## pyrite-type RuS2
r²SCAN results
volume: 14.9 Å³ per atom
experimental value: volume = 14.72 Å³/atom (diffraction)

## MgPdIn (F-43m)
r²SCAN results
volume: 21.1 Å³ per atom

## Cs2CuHCl6 (I4/mmm)
r2SCANh results
volume: 27.5 Å³ per atom

## TlPbSF (R3m, No. 160)
r2SCAN+rVV10 results
volume: 23.5 Å³ per atom